compound & space group & case & experiment & functional & remark & result \\
\hline
SrAg3As2(01-12) & No. 166 & slab: large & - & RPBE & relaxed again to a volume 9% larger than its try's & DFT (RPBE) adsorption energy for O* 0.054 eV; RPBE adsorption energy of OOH 3.61 eV; E_ads(O) − E_ads(OOH) (RPBE) -3.55 eV \\
In7AlP8 & No. 216 & - & - & DFT-HSE06 & - & computed energy gap 1.7 eV \\
Zn16O15Se & No. 8 & - & - & B3LYP & - & net spin moment 0.0 μB/atom \\
La4NiSn8 & No. 25 & - & - & r2SCAN+rVV10 & - & bulk modulus K 61 GPa \\
ThHfN2(10-11) & No. 166 & - & - & DFT-r2SCAN & - & surface energy 1.9 J/m2 \\
Cr3N & No. 182 & - & - & DFT-PBEsol & - & enthalpy of formation -0.4 eV/atom \\
Mg7BeGa16Si8As32(103) & No. 121 & - & - & DFT-r2SCAN & - & surface energy 0.8 J/m2 \\
ScNbB3(151) & No. 63 & - & - & DFT-r2SCAN & - & surface energy 2.9 J/m2 \\
NpNbO4 & No. 15 & - & - & DFT-r2SCAN & - & crystallographic density Dx 8.19 g/cm3; energy above the lowest-energy combination of other phases -34 meV per atom; cohesive energy of the solid 6.97 eV/atom \\
tetragonal TiRh & - & - & TiRh (phase not stated): density = 8.31 g/cm³ & r2SCAN+rVV10 & - & crystallographic density Dx 8.58 g/cm3; cohesive energy of the solid 6.16 eV/atom; total density of states (TDOS) at EF 1.122 per eV per atom \\
Pr3AsBr3 & No. 214 & - & - & DFT-HSE06 & 4f levels left out & computed energy gap 0.0 eV \\
Hg2Cd2ZnSe5 & I-4m2 & - & - & QSGW & - & computed energy gap 1.2 eV \\
cementite (Fe3C) & Pnma & - & volume = 9.66 Å³/atom (60 K, diffraction) & DFT-r2SCAN & - & mean atomic volume 10 Å³/atom \\
AgSn7Ge16O48 & No. 5 & - & - & DFT-r2SCAN & - & crystallographic density Dx 5.00 g/cm3; energy above the lowest-energy combination of other phases 106 meV per atom; cohesive energy of the solid 4.77 eV/atom \\
Ho2HfPt9 & No. 123 & V(Hf)^× & - & DFT-r2SCAN & 4f moments left out & total magnetic moment difference (cell with one vacancy minus perfect cell) 0.00 μ_B \\
TiCoSi(101) & No. 62 & - & - & DFT-r2SCAN & on (101), O next to Ti, H to Co and Ti & energy barrier for H2O dissociation from the molecularly adsorbed state (r²SCAN) 0.17 eV; r2SCAN transition-state energy for H2O dissociation -0.901 eV \\
Ti4VO8 & No. 1 & - & - & r2SCAN+U+rVV10 & - & modulus of rigidity (G) 77 GPa; elastic modulus 189 GPa \\
strontium chromate & No. 14 & - & - & a search for surface states (r2SCAN) & may differ on a face or cut of like energy & computed in-gap extent of unoccupied surface states below the bulk CBM 0.03 eV; computed extent of occupied surface states into the band gap 0.12 eV; computed portion of the bandgap spanned by surface states 0.15 eV \\
Mg2Zr2Ag & I4/mmm & - & - & DFT-r2SCAN & - & mean atomic volume 21 Å³/atom \\
TaBe(001) & No. 63 & - & - & DFT-PBEsol & - & electron work function 4.2 eV \\
KAg2AsSe4(101) & No. 121 & - & - & r2SCAN+rVV10 & about 1.1 eV more on a face of like energy & CBM depth below vacuum (semi-local functional) 3.47 eV; semi-local DFT ionization potential (IP) 3.66 eV \\
Hg8Cd3OsTe8S4 & No. 8 & - & - & HSEsol & - & computed energy gap 0.1 eV \\
Ta3GaC & No. 63 & single cadmium impurity atom & - & DFT-r2SCAN & - & E_sol(Cd) 1.87 eV; solution energy of Cd at the solubility limit 1.87 eV; lattice volume change per dissolved cadmium atom 5.4 Å3 \\
MgCd2Te3 & No. 9 & Cd(i) & - & the study of a defect (r2SCAN+rVV10, against HSE06's band edges) & - & formation energy of the defect with the Fermi level at mid-gap, under growth conditions that favour it 1.28 eV; midgap interstitial formation energy E_form relative to the elemental phase 1.28 eV \\
Sc4RhIn3(211) & No. 229 & - & - & DFT-r2SCAN & - & surface energy 1.1 J/m2 \\
BaSr3O4 & Pm-3m & - & - & PBE0 & - & computed energy gap 4.7 eV \\
Mg4TeSe3 & No. 215 & - & - & DFT-HSE06 & - & mean atomic volume 28 Å³/atom \\
CsCl-type YAl(110) & - & - & - & DFT-r2SCAN & - & electron work function 3.4 eV \\
Tl3NdS3 & No. 11 & V(Tl)^× & - & r2SCAN+rVV10 & 4f moments left out & total magnetic moment difference (cell with one vacancy minus perfect cell) 0.00 μ_B \\
Pb3GeSe4 & Pm-3m & - & - & DFT-HSE06 & - & computed energy gap 0.2 eV \\
Rb2AgNbS4(001) & No. 70 & - & - & r2SCAN+rVV10 & - & surface energy 0.2 J/m2 \\
In4GeS4 & Pa-3 & C on Ge's site & - & the study of a defect (r2SCAN, against HSE06's band edges) & - & formation energy of the defect with the Fermi level at mid-gap, under growth conditions that favour it 2.76 eV \\